Calculated properties

crystal  space group  system  experiment  method  V/N [Å3/atom]
Ga2PbO4  Cc  -  Ga2PbO4 (P1): volume = 15.07 Å³/atom (diffraction)  PBE  15.9
Fe2Mn  Fmmm  -1.6% (010) biaxial strain  -  PBE  11.0
MoW  Cmme  -1.6% (001) biaxial strain  -  PBEsol  15.2
ZrSn4S2Se8  P-3m1  under 6 GPa  -  PBE+D3(BJ)  21.9
Ge3Si  C2/m  -3% (001) biaxial strain  -  PBE  22.1
Ni2AgCu3  Pm  -1.2% biaxial strain in the (001) plane  -  PBEsol  11.8
Ni5CoIr2Si8  Pm  -  -  r2SCAN  12.5
SnCSi6  P-42m  +2.25% [001] uniaxial strain  -  RPBE  19.5